{"compound": "AgAlSe2", "space_group": "P-4m2, tetragonal", "system": "(001) plane strained biaxially by +2.4%", "lab value": "unstrained AgAlSe2 (I-42d): band gap 2.7 eV (powder, diffuse reflectance)", "method": "DFT-LDA", "calculated band gap [eV]": 0.7}
{"compound": "chalcopyrite CuInS2", "space_group": "I-42d", "lab value": "band gap 1.39 eV (powder, diffuse reflectance)", "method": "SOGGA", "remark": "doubtful: the gap is so narrow that the bands may be crossed or inverted", "calculated band gap [eV]": 0.1}